We ran AM05 on InAl3PSb3 (#160) (uniaxial strain ∥ [11-20]: -1%) and found that its cell volume per atom is 28 Å³ per atom.
When hcp Cd is calculated with N12, the cell volume per atom is 22 Å³ per atom. As measured, it has a volume of 21.59 Å³/atom (diffraction).
When Bi2Se3 (#167) is calculated with r2SCAN+D4, the cell volume per atom is 31 Å³ per atom. In experiments on Bi2Se3 (R-3m), the volume is 28.38 Å³/atom (diffraction).
When YAuAg (#63) is calculated with r2SCAN meta-GGA, the cell volume per atom is 21 Å³ per atom.